NaNbSe₂ (P6₃/mmc), -1.2% equibiaxial strain in (0001); MACE-MPA-0 (machine-learned potential); average volume per atom 20.5 Å³/atom; vs experiment: unstrained NaNbSe2 (P63/mmc): volume 20.10 Å³/atom (diffraction)
CoCuSn₈ (C222); vdW-DF-cx; average volume per atom 23.3 Å³/atom
Mn10Ga3As3 (P-62m); PBE; average volume per atom 13.8 Å³/atom
Ti₇NiSi₈ (Cm), +1.6% equibiaxial strain in (100); MACE-MPA-0 (machine-learned potential); average volume per atom 14.8 Å³/atom
ordered Zr₀.₈Hf₀.₂N (R3̄m); r2SCAN; average volume per atom 12.0 Å³/atom
WMoTe4 (P-6m2), at 4 GPa; rev-vdW-DF2; average volume per atom 23.7 Å³/atom
zinc-blende GaP (F-43m); PBE; average volume per atom 20.9 Å³/atom; vs experiment: volume 20.24 Å³/atom (diffraction)
ordered SnS₀.₅Se₀.₅ (R3̄m); PBEsol; average volume per atom 24.9 Å³/atom
ZrSi₂O₆ (C222); PBEsol; average volume per atom 17.2 Å³/atom
ordered Al₀.₅In₀.₅GaO₃ (Cm); SevenNet-l3i5 (machine-learned potential); average volume per atom 11.8 Å³/atom
Pb₂CaMoO₆ (Fm3̄m); SCAN; average volume per atom 14.0 Å³/atom
PtCu2 (I4/mmm); EAM (force field) (remark: doubtful: it relaxed to a cell whose proportions differ from the given one's by over 8%); average volume per atom 12.2 Å³/atom